formula  space group  system  method  result  experimental value
iron silicide (Fe2Si)  P-3m1  +1.6% [0001] uniaxial strain  PBEsol  density of states N(E) averaged over approximately EF ± 0.2 eV 0.605 states/eV per atom; spin polarization near EF 49.93 %; maximum atom-resolved spin moment 2.533 μ_B; spin-orbit-induced magnetic anisotropy energy (positive for an easy axis) -0.034 meV per atom; MAE density (easy axis if positive) -0.513 MJ/m³; mL (most magnetic element) 0.015 μ_B  -
MnCoGe  P63/mmc  -0.75% uniaxial strain along [11-20]  PBEsol  density of states N(E) averaged over approximately EF ± 0.2 eV 0.799 states/eV per atom; spin polarization near EF -11.99 %; maximum atom-resolved spin moment 2.475 μ_B; strain-induced change in total energy 0.537 meV per atom; uniaxial stress (+ tensile, − compressive) -1.921 GPa  MnCoGe (hexagonal Ni2In-type, P63/mmc): ordered moment = 2.4 μB (for Mn, NMR)
intermetallic NiFe  R-3m  -  r2SCAN+rVV10  density of states N(E) averaged over approximately EF ± 0.2 eV 0.926 states/eV per atom; average electron speed at the Fermi level 3.630 10⁵ m/s; spin polarization near EF -70.59 %; maximum atom-resolved spin moment 2.893 μ_B  NiFe (alloy, Fm-3m): ordered moment = 2.6 μB (for Fe, neutron diffuse scattering)
Ag2CdPbS3Te  Cm  -  PBEsol  density of states N(E) averaged over approximately EF ± 0.2 eV 0.260 states/eV per atom; polycrystalline shear modulus in the Voigt-Reuss-Hill approximation 12.49 GPa; Young's modulus E in the Hill approximation 34.71 GPa; isotropic Poisson ratio (VRH) 0.389; isotropic aggregate VP 3.399 km s⁻¹; transverse wave speed cT in a polycrystalline solid 1.449 km s⁻¹  -
Mn5Fe  Cm  +1.6% biaxial strain in the (100) plane, other dimensions held  r2SCAN  density of states N(E) averaged over approximately EF ± 0.2 eV 1.222 states/eV per atom; strain-induced change in total energy 11.60 meV per atom; average in-plane stress (tensile positive) 10.65 GPa  -
Co6BGa2  P-62m  magnetic ordering: ferromagnetic  AM05  density of states N(E) averaged over approximately EF ± 0.2 eV 1.332 states/eV per atom; spin polarization near EF -59.30 %; maximum atom-resolved spin moment 1.067 μ_B  -
iridium telluride (Ir2Te)  P6_3/mmc  lattice parameters set to Pt2Te values  HSE06  density of states N(E) averaged over approximately EF ± 0.2 eV 0.822 states/eV per atom  -
intermetallic LuAu2  P6/mmm  +2.4% [0001] uniaxial strain  r2SCAN  density of states N(E) averaged over approximately EF ± 0.2 eV 0.546 states/eV per atom; average electron speed at the Fermi level 6.325 10⁵ m/s; uniaxial stress (+ tensile, − compressive) 2.301 GPa  -
MnIrCoGe  F-43m  -  HSE06  density of states N(E) averaged over approximately EF ± 0.2 eV 0.242 states/eV per atom; spin polarization near EF 41.07 %; polycrystalline shear modulus in the Voigt-Reuss-Hill approximation 75.39 GPa; Young's modulus E in the Hill approximation 198.6 GPa; second-order elastic constant C11 240.7 GPa; second-order elastic constant C12 150.6 GPa  -
ruthenium titanium oxide (RuTi2O6)  P312  -0.75% biaxial strain parallel to (0001)  PBEsol  density of states N(E) averaged over approximately EF ± 0.2 eV 0.415 states/eV per atom; spin polarization near EF -41.59 %; maximum atom-resolved spin moment 1.141 μ_B; strain-induced change in total energy 1.346 meV per atom; average in-plane stress (tensile positive) -2.564 GPa  -
intermetallic NbCo3Al2  P4/mmm  -  r2SCAN  density of states N(E) averaged over approximately EF ± 0.2 eV 0.465 states/eV per atom  -
nickel indium bismuth antimonide (Ni6In2BiSb)  P-6m2  -  r2SCAN  density of states N(E) averaged over approximately EF ± 0.2 eV 0.577 states/eV per atom  -